{"compound": "tetragonal Cr5B3", "space_group": "I4/mcm, No. 140", "method": "SCAN+rVV10", "volume per atom [Å³ per atom]": 8.9, "expt.": "volume 9.91 Å³/atom (diffraction)"}